## NpCoC₂ (neptunium cobalt carbide) (space group Amm2)
DFT-r2SCAN results
remark: the magnetic order is undecided
total magnetic moment per atom: 0.00 μ_B/atom

## Sr3Cr2O8 (space group C2)
r2SCAN+U results
total magnetic moment per atom: 0.15 μ_B/atom
experimental value: Sr3Cr2O8 (monoclinic, orbitally ordered, C2/c): saturation moment per atom 0.1515 μB (single crystal, in a saturating field, 1.5 K, pulsed high-field magnetisation)

## Ta₃GaC₂ (tantalum gallium carbide) (space group P3̄m1)
DFT-r2SCAN results
total magnetic moment per atom: 0.00 μ_B/atom

## NaCrO3 (space group C2/c)
DFT-PBE results
total magnetic moment per atom: 0.20 μ_B/atom

## CsNaTiO₃ (cesium sodium titanium oxide) (space group Cmcm)
DFT-HSE06 results
total magnetic moment per atom: 0.00 μ_B/atom

## Rb₃SiS₃ (space group C2/m)
r2SCAN+rVV10 results
total magnetic moment per atom: 0.00 μ_B/atom

## MgWMoO₇ (magnesium tungsten molybdenum oxide) (space group R3)
r2SCAN+U results
total magnetic moment per atom: 0.00 μ_B/atom

## CaYON (space group P4/mmm)
DFT-r2SCAN results
total magnetic moment per atom: 0.00 μ_B/atom

## Mg2Ag (space group Imma)
DFT-r2SCAN results
total magnetic moment per atom: 0.00 μ_B/atom

## Cu5Ni2O7 (space group P-1)
DFT-r2SCAN results
total magnetic moment per atom: 0.00 μ_B/atom

## Sr₂FeTiO₆ (strontium iron titanium oxide) (space group P4/mmm)
r2SCAN+U results
total magnetic moment per atom: 0.40 μ_B/atom

## Rb₂FeTiO₄ (rubidium iron titanium oxide) (space group Fddd)
r2SCAN+U results
remark: the magnetic order is undecided
total magnetic moment per atom: 0.00 μ_B/atom